DFT results

* Si3C (P3m1, no. 156), at 6 gigapascals: MEAM (force field) (remark: doubtful: it relaxed to a cell whose proportions differ from the given one's by over 8%) V/N 14.4 Å3/atom
* rock-salt potassium chloride, at 3 gigapascals: WC calculated electronic band gap 5.49 eV; vs lab value: KCl (Fm-3m) at ambient pressure: band gap = 8.7 eV
* CrFeSi (P21/m): PBE maximum local spin moment 1.830 μ_B
* cubic barium titanate: MS2 (remark: doubtful) harmonic mean of the directional hole effective masses 1.163 m₀
* c-boron nitride, (001) in-plane biaxial strain of +2%: PBE+D4 strain-induced change in total energy 12.38 meV per atom, half-trace of the in-plane stress tensor (compression negative) 16.71 GPa
* NbWS4 (Cm, no. 8), uniaxial strain ∥ [010]: -1.5%: rev-vdW-DF2 V/N 18.2 Å3/atom
* cubic double perovskite barium magnesium tungstate: optB88-vdW V/N 13.6 Å3/atom; vs lab value: volume = 13.35 Å³/atom (diffraction)
* Al3AsSb2 (Imm2, no. 44): RPBE (remark: without LO-TO splitting) ω_max(Γ) 331 cm^-1
* ScPb2NbO6 (Pmm2, no. 25), (010) in-plane biaxial strain of -3%: MACE-MPA-0 (machine-learned potential) strain-induced change in total energy 16.30 meV per atom, half-trace of the in-plane stress tensor (compression negative) -6.480 GPa
* HgCd5Se2Te4 (P3m1, no. 156): HSE06 calculated minimum vertical band gap 0.659 eV
* As2Sb2Se3Te3 (Cm, no. 8): PBE+D3(BJ) As-site bond length averaged over the 6 nearest neighbours 2.866 Å
* SnPtSe4, two-dimensional crystal: PBEsol ionization potential (IP) 5.44 eV
* Na2LaNdO4 (I-4m2, no. 119): PBEsol magnetization M 0.38 μB per atom
* Janus SnSSe (P3m1), +0.8% biaxial strain in the (0001) plane: PBE+D3(BJ) strain component in the direction normal to (0001) -0.822 %
* Ta2NbGe3Si3 (C2, no. 5): PBEsol V/N 15.1 Å3/atom
* ZnGeTi2O6 (R3, no. 146), -3% biaxial strain in (0001), no Poisson relaxation: r2SCAN (remark: doubtful) strain-induced change in total energy 27.48 meV per atom
* Al5PAsSb3 (R3m, no. 160): PBE+D3(BJ) conduction-band effective mass 0.13 m₀
* Ni4SiGe3 (Pmn2_1, no. 31), uniaxial strain ∥ [001]: +2%: PET-OMat-S (machine-learned potential) strain-induced change in total energy 1.565 meV per atom, uniaxial stress (+ tensile, − compressive) 1.894 GPa
* zinc-blende gallium antimonide (F-43m, no. 216), (111) in-plane biaxial strain of -1.5%: CHGNet 0.3.0+D3(BJ) (machine-learned potential) lowest Γ-point phonon frequency excluding acoustic modes (imaginary reported as negative) 118.1 cm^-1
* In2GaSb3 (Cm): MACE-MPA-0 (machine-learned potential) lowest Γ-point phonon frequency excluding acoustic modes (imaginary reported as negative) 34.84 cm^-1
* GeSi4C5 (Cm, no. 8): PBE D_calc 3.760 g cm⁻³, average nearest-neighbor distance 1.901 Å, cell length a 10.38 Å, lattice constant b 3.128 Å, unit cell dimension c 7.663 Å, ∠(a, c) of the conventional cell 119.5 degrees
* SrCaTi2O6 (I-42m, no. 121): PBEsol calculated electronic band gap 2.20 eV
* tungsten dioxide, two-dimensional crystal: revPBE mean in-plane stiffness (2D Young's modulus) 229.5 N/m
* In4Ga4P5As3 (Cm, no. 8): MS2 calculated electronic band gap 0.70 eV
* KLaZr2O6 (Fm-3m, no. 225): HSEsol calculated electronic band gap 4.19 eV
* NbMo3S8 (Pmm2, no. 25), (010) in-plane biaxial strain of -1.2%: PBE+D3(BJ) DOS within ~0.4 eV of EF 0.246 states/eV per atom, strain-induced change in total energy 4.603 meV per atom, half-trace of the in-plane stress tensor (compression negative) -3.365 GPa
* InGaSb2 (P3m1), -3% biaxial strain in the (10-10) plane, other dimensions held: LDA (remark: without LO-TO splitting) ω_max(Γ) 230 cm^-1
* TiAg (P4/nmm, no. 129), at the lattice parameters of TiCu: revPBE DOS within ~0.2 eV of EF 0.507 states/eV per atom
* InLu3O6 (Pm, no. 6): SevenNet-0 (machine-learned potential) ΔEf -3.10 eV atom⁻¹
* Ga3AlAs4 (Amm2, no. 38): GW (G0W0@PBE) calculated minimum vertical band gap 1.410 eV; vs lab value: Ga0.75Al0.25As (alloy, F-43m): band gap = 1.81 eV (film, 300 K, direct, reflectivity)
* Ge2Bi2STe4 (Cm): LDA V/N 30.0 Å3/atom
* TaNbN2 (C2, no. 5): PET-OMat-S+D3(BJ) (machine-learned potential) B0 348 GPa